| compound | space group | system | method | remark | calculated E<sub>gap</sub> [eV] | expt. |
|---|---|---|---|---|---|---|
| HfGeSi<sub>4</sub>N<sub>8</sub> | R3m | - | HSE06@PBE | - | 2.9 | - |
| BN (boron nitride) | - | 2D form, -1.2% uniaxial strain along a shortest lattice vector | HSEsol | - | 5.7 | - |
| hafnium platinum sulfide (HfPtS<sub>4</sub>) | P2/m | - | GW (G₀W₀@LDA) | doubtful: the step to a band edge, which was taken from another method's bands, may not hold here | 1.3 | - |
| ordered Sn<sub>0.5</sub>Ge<sub>0.5</sub>O<sub>2</sub> | P-42<sub>1</sub>m | +2.25% shear strain between [100] and [001] | GGA-PBEsol | - | 0.9 | - |
| Sr<sub>2</sub>AlTaO<sub>6</sub> (strontium aluminum tantalate) | P4/mmm | - | HSE06@PBE | - | 3.0 | - |
| SiGe | P3m1 | +3% biaxial strain in the (11-20) plane | r2SCAN meta-GGA | - | 0.3 | Si0.5Ge0.5 (alloy, amorphous): optical gap 1.43 eV (film, hydrogenated a-Si,Ge:H, about 50 at.% Ge, magnetron sputtered, Tauc plot) |
| HfSiO<sub>4</sub> (hafnium silicate) | Cmmm | - | HSE06@PBE | - | 3.7 | HfSiO4 (amorphous): band gap 6.0 eV |
| cubic cesium hexachloroplatinate (Cs2PtCl6) | Fm-3m | - | HSEsol | doubtful: the step to a band edge, which was taken from another method's bands, may not hold here | 3.4 | optical gap 2.16 eV (powder) |
| ordered MnSe<sub>0.75</sub>Te<sub>0.25</sub> | Cm | on the lattice of Zn4Se3Te | GGA-PBEsol | - | 0.0 | - |
| indium aluminum phosphide (In<sub>2</sub>AlP<sub>3</sub>) | I-4m2 | on the lattice of In2AlAs3 | PBE+SOC | - | 0.7 | - |
| Hf<sub>2</sub>CN | P4/mmm | - | HSE06 hybrid DFT | - | 0.0 | - |
| In4AlPAs4 | Cm | -3% biaxial strain in the (010) plane, other dimensions held | HSE06@PBE | - | 1.1 | - |
| niobium sulfide (Nb<sub>2</sub>S<sub>5</sub>) | Pmmn | - | rev-vdW-DF2 | - | 0.5 | - |
| Y<sub>2</sub>O<sub>3</sub> (yttrium oxide) | Pbcn | on the lattice of In2O3 | HSE06@PBE | - | 6.3 | unstrained Y2O3 (Ia-3): band gap 5.5 eV |
| HfSr<sub>2</sub>GeO<sub>6</sub> | Fm-3m | - | GGA-PBEsol | - | 4.6 | - |
| scandium aluminum oxide (ScAl<sub>3</sub>O<sub>6</sub>) | P-3m1 | - | DFT-LDA | - | 3.9 | - |